First-principles data

## FeNi3 (Pmmm)
WC results
density of states within about 0.2 eV of the Fermi level: 1.017 states/eV per atom
mean Fermi velocity: 2.740 10⁵ m/s
spin polarisation near the Fermi level: -68.51 %
largest spin moment on one atom: 2.748 μB
measured: FeNi3 (Pm-3m): ordered moment 2.97 μB (for Fe, neutron diffraction)

## Ti2CO2 (I-4m2), +1.2% biaxial strain in the (110) plane
PBE+D3(BJ) results
theoretical band gap: 0.91 eV

## ordered Si0.75Ge0.25O2 (C2, no. 5)
MACE-MPA-0 (machine-learned potential) results
volume: 15.7 Å³ per atom

## SnGeO4 (Cmmm), +2% biaxial strain in the (001) plane
SevenNet-l3i5 (machine-learned potential) results
remark: without LO-TO splitting
highest zone-center phonon: 721 cm⁻¹

## Ga3AlN4 (P-43m), +1% uniaxial strain along [111], other dimensions held
GFN1-xTB (tight binding) results
energy relative to the unstrained cell: 0.749 meV/atom
uniaxial stress, positive in tension: 1.849 GPa

## C2NbSi2TiZr2 (Pmm2, no. 25), (010) plane strained biaxially by +1.6%
r2SCAN results
lattice constant a: 3.178 Å
lattice constant b: 5.936 Å
lattice constant c: 6.705 Å
density: 5.297 g/cm³
mean distance to the nearest neighbour: 2.301 Å
shortest distance from C to its first shell of neighbours: 2.157 Å

## K2RbBiCl6 (Fm-3m)
LAK results
volume: 37.9 Å³ per atom

## O4RuTa (Cmmm, no. 65)
HSE03 results
largest spin moment on one atom: 0.638 μB

## AlCu2Ti (P4mm, no. 99)
EAM (force field) results
remark: doubtful: it relaxed to a cell whose proportions differ from the given one's by over 8%
volume: 14.7 Å³ per atom
measured: AlCu2Ti (Fm-3m): volume 13.66 Å³/atom (diffraction)

## Al5As6Ga (P3m1, no. 156)
PBE results
remark: doubtful
mean electronic relative permittivity: 10.37
long-wavelength refractive index (mean over directions): 3.220

## GdHgInNa (P4/nmm, no. 129)
PW91 results
magnetic moment: 1.78 μB per atom

## Li3FeCo2O6 (C2/m)
PBE+U results
formation energy: -1.83 eV per atom

## AlGaInN3 (P63mc, no. 186)
PBEsol results
formation energy: -0.59 eV per atom

## tungsten mononitride (F-43m, no. 216)
PBE results
remark: doubtful: it includes the strain energy of another functional's geometry
energy relative to the WC type structure: 281.8 meV/atom

## HfN5Nb2Ti2 (R3m, no. 160), +2% axial strain in the [0001] direction
PBE results
volume: 10.6 Å³ per atom

## Cs2AuMnCl6 (P-3m1), at 8 GPa
PBEsol results
magnetic moment: 0.41 μB per atom

## bismuth monoiodide (F-43m, no. 216)
PBE+D3(BJ) results
formation energy: 0.43 eV per atom
measured: BiI (C2/m): formation enthalpy -13.33 kcal/mol (298 K)

## AsIn4N3 (P-43m, no. 215)
PET-MAD-S 1.6 (machine-learned potential) results
Vickers hardness (empirical estimate): 6.249 GPa
longitudinal speed of sound in a polycrystal: 4.963 km/s
transverse speed of sound in a polycrystal: 2.518 km/s
elastic Debye temperature: 318.7 K

## pyrite-type tin dioxide (Pa-3, no. 205)
HSE06 results
theoretical band gap: 2.41 eV
measured: SnO2 (rutile, P42/mnm): band gap 3.6 eV (single crystal)

## rhombohedral double perovskite Ba2BiO6Ta
MACE-MPA-0+D3(BJ) (machine-learned potential) results
volume: 16.0 Å³ per atom

## Cd6HgTe7 (R3m, no. 160), -3% axial strain in the [0001] direction
RPBE results
theoretical smallest direct gap: 0.380 eV

## delafossite CuO2Sc (R-3m, no. 166), [11-20], [1-100] shear strain component = +2.25%
PBE+U results
remark: doubtful
electron effective mass: 0.67 electron masses

## ordered Sn0.5Ge0.5S2 (P2/m, no. 10), [010], [001] shear strain component = +2.25%
PBE+D3(BJ) results
electron effective mass: 0.45 electron masses

## InN3ScY (I4mm, no. 107)
r²SCAN+rVV10 results
volume: 12.9 Å³ per atom

## YCo5 (P6/mmm)
SevenNet-0 (machine-learned potential) results
volume: 13.8 Å³ per atom
measured: volume 14.06 Å³/atom (diffraction)

## selenium (P3121, no. 152)
HSE06@PBE results
theoretical band gap: 1.01 eV
measured: band gap 1.8 eV (grey (trigonal))

## 6H-cadmium iodide (P-3m1, no. 164)
SevenNet-l3i5+D3(BJ) (machine-learned potential) results
volume: 35.6 Å³ per atom
measured: CdI2 (P3m1): volume 35.47 Å³/atom (diffraction)

## hexagonal tungsten carbide (P-6m2, no. 187)
PBEsol results
volume: 10.3 Å³ per atom
measured: volume 10.38 Å³/atom (diffraction)

## Ti4Al2CN (P-3m1)
MACE-MPA-0 (machine-learned potential) results
volume: 13.5 Å³ per atom

## Ag2F5Li3 (Immm, no. 71)
PET-MAD-S 1.6 (machine-learned potential) results
lowest optical phonon at the zone centre (negative if imaginary): -103.7 cm⁻¹

## HgPbTe2 (R-3m, no. 166), at 1 gigapascals
LDA results
volume: 28.6 Å³ per atom

## NaCl-type gallium phosphide
PBE results
density: 4.867 g/cm³
mean distance to the nearest neighbour: 2.580 Å
lattice constant a: 5.160 Å
shortest distance from Ga to another atom: 2.580 Å
measured: GaP (zinc-blende, F-43m): density 4.129 g/cm³ (X-ray density from lattice constant)